Within PBE, Fe4CuNi2 (R-3m) is found to have a density of states within about 0.2 eV of the Fermi energy of 1.022 states/eV per atom, a spin polarisation near the Fermi level of -66.70 % and a max. atomic spin moment m<sub>s</sub> of 2.734 μ_B.
Within r2SCAN, BiP (F-43m, #216) is found to have a formation energy per atom of 0.4 eV atom⁻¹.
HfSnSe<sub>4</sub> (Cmmm, #65) was studied in rSCAN, where its density of states within about 0.2 eV of the Fermi energy equals 0.129 states/eV per atom.
Within PBE, Ca6PSbCl6 (P4/mmm) (on the lattice of Ca6PAsCl6) is found to have a lowest zone-center optical phonon frequency (negative if imaginary) of 53.36 cm-1.
A 2D slab of AsSbSeTe<sub>2</sub> was studied in HSE06, where its E<sub>vac</sub> − E<sub>VBM</sub> equals 5.0 eV.
CuAu-ordered CuInSe<sub>2</sub> (-1% equibiaxial strain in (001)) was studied in r2SCAN, where its lattice parameter a equals 4.085 Å, its unit-cell edge length c equals 5.854 Å, its density equals 5.717 g/cm^3, its average distance from each atom to its closest neighbor equals 2.468 Å, its min. Se–1NN distance equals 2.419 Å and its longest Se bond length in the first coordination shell equals 2.614 Å. Experimentally, unstrained CuInSe2 (chalcopyrite, I-42d) has a density of 5.77 g/cm³.
MoReS4 (P-6m2) was studied in LDA (remark: doubtful: it includes the strain energy of another functional's geometry), where its formation energy per atom equals -0.8 eV atom⁻¹.
Within PBE, ordered Mg<sub>0.5</sub>Zn<sub>0.5</sub>O (Pm, #6) is found to have a formation energy per atom of -2.0 eV atom⁻¹.
Within PBE, brookite TiO2 (Pbca) is found to have a CBM effective mass of 1.81 m_e. When TiO2 (anatase, I41/amd) is measured, the electron mass is 1 m_e (smallest effective mass, slightly oxygen-deficient).
wurtzite ZnO (P63mc) was studied in PBE (remark: without LO-TO splitting), where its ω<sub>max</sub>(Γ) equals 511 cm-1. When it is measured, the highest zone-centre phonon is 552 cm⁻¹ (the silent B1 mode, at 10 K, by inelastic neutron scattering, on a single crystal).
zinc-blende TaC was studied in optB88-vdW, where its theoretical VBM–CBM gap equals 0.0 eV.
Within EAM (force field), Fe<sub>4</sub>Co<sub>5</sub>Pt (Cmmm, #65) (uniaxially strained by +0.5% along [001]) is found to have a mean atomic volume of 12 Å3/atom.